Pb2Sn2S3Te [Pmm2], -1.2% uniaxial strain along [100] by PET-OMat-S (machine-learned potential) -> average volume per atom 28 Å³/atom
CrCu2 [I4/mmm] by MACE-MPA-0 (machine-learned potential) (remark: not the ground state) -> VRH shear modulus G 33.79 GPa, Young's modulus (Voigt–Reuss–Hill average) 93.73 GPa, elastic stiffness c11 225.8 GPa, elastic stiffness c12 63.10 GPa, elastic stiffness c13 113.7 GPa, elastic stiffness c33 220.7 GPa
palmierite-type Ba3Nb2O8, ε_biax = +1% in the (0001) plane by r²SCAN -> average volume per atom 18 Å³/atom; vs experiment: unstrained Ba3Nb2O8 (R-3m): volume = 17.29 Å³/atom (diffraction)
Fe8Zn [I4/mmm] by vdW-DF2 -> calculated electronic band gap 0.0 eV
La2Co2SiGeP2 [P21/m], spin-polarized, FM by GGA-PBEsol -> average volume per atom 19 Å³/atom
SbNi8CuSn2 [P3m1] by r²SCAN+rVV10 -> electronic DOS in a window of about ±0.4 eV centered on the Fermi energy 0.666 states/eV per atom
TiB4 [Immm] by TM (remark: doubtful: it includes the strain energy of another functional's geometry) -> enthalpy of formation -0.2 eV per atom
Ca4AsSe2Cl [I4/mmm] by GGA-PBEsol (remark: doubtful) -> effective mass of electrons 0.39 mₑ
MoAu5 [P2/m], ε_biax = +1.6% in the (001) plane by HISS -> total magnetic moment per atom 0.0 Bohr magnetons per atom
Ag3NbSeTe3 [Ima2], Cm ordering, 42% unlike pairs by DFT-LDA -> reciprocal of the direction-averaged inverse hole effective mass 0.527 mₑ
Nb4GaC3 [P63/mmc] by r²SCAN -> calculated electronic band gap 0.0 eV
Co2N [P-31m] by MACE-MPA-0 (machine-learned potential) -> average volume per atom 9 Å³/atom; vs experiment: Co2N (Pnnm): volume = 9.52 Å³/atom (diffraction)
Ta2CuCo3Ni2 [Cmmm] by AM05 -> electronic DOS in a window of about ±0.2 eV centered on the Fermi energy 0.385 states/eV per atom
ScRhSnAl4 [P4/mmm], constrained to the ScRhGaAl4 lattice by GGA-PBEsol -> electronic DOS in a window of about ±0.2 eV centered on the Fermi energy 0.315 states/eV per atom, VRH shear modulus G 61.59 GPa, Young's modulus (Voigt–Reuss–Hill average) 160.2 GPa, elastic stiffness c11 239.9 GPa, elastic stiffness c12 72.57 GPa, elastic stiffness c13 86.37 GPa
C26H8I2F14N2O4 [P-1] by HSE06+D3(BJ) (remark: without LO-TO splitting) -> ω_max(Γ) 3224 cm⁻¹
ZrVCu2Si4 [P4mm] by PET-OMat-S (machine-learned potential) -> softest optical mode frequency at q = 0 (negative if unstable) 134.4 cm⁻¹
VRh [Cmmm], -2% biaxial strain in the (001) plane by r²SCAN -> average volume per atom 13 Å³/atom; vs experiment: unstrained VRh (P4/mmm): volume = 13.58 Å³/atom (diffraction)
Ru5Rh3 [Im-3m] by PET-OMat-S (machine-learned potential) -> softest optical mode frequency at q = 0 (negative if unstable) -220.8 cm⁻¹
Cd4Ag4Bi3Sb [I4mm], constrained to the Mg4Ag4Bi3Sb lattice by GGA-PBEsol -> electronic DOS in a window of about ±0.4 eV centered on the Fermi energy 0.334 states/eV per atom, VRH shear modulus G 8.89 GPa, Young's modulus (Voigt–Reuss–Hill average) 25.60 GPa, elastic stiffness c11 80.13 GPa, elastic stiffness c12 58.81 GPa, elastic stiffness c13 68.90 GPa
Al5Sb3Se3 [Pmm2], uniaxial strain ε = +0.8% along [010] by r²SCAN+D4 -> reciprocal of the direction-averaged inverse hole effective mass 0.286 mₑ
pyrochlore Y2V2O7, ε_biax = +2.25% in the (111) plane by vdW-DF2 -> electronic DOS in a window of about ±0.4 eV centered on the Fermi energy 0.425 states/eV per atom, spin polarisation near the Fermi level 93.53 %, largest single-site spin moment (m_max) 0.997 μB
CO2 [Pbcn] by SevenNet-l3i5+D3(BJ) (machine-learned potential) -> average volume per atom 14 Å³/atom; vs experiment: CO2 (Pa-3): volume = 14.82 Å³/atom (150 K, diffraction)
Ca2Pd6Ga [C2/m], uniaxial strain ε = +2% along [100] by rev-vdW-DF2 -> electronic DOS in a window of about ±0.2 eV centered on the Fermi energy 0.372 states/eV per atom
Zr2C [P-3m1] by rMS-RPBEl -> electronic DOS in a window of about ±0.2 eV centered on the Fermi energy 0.648 states/eV per atom, Fermi-surface average of vF 3.039 10⁵ m/s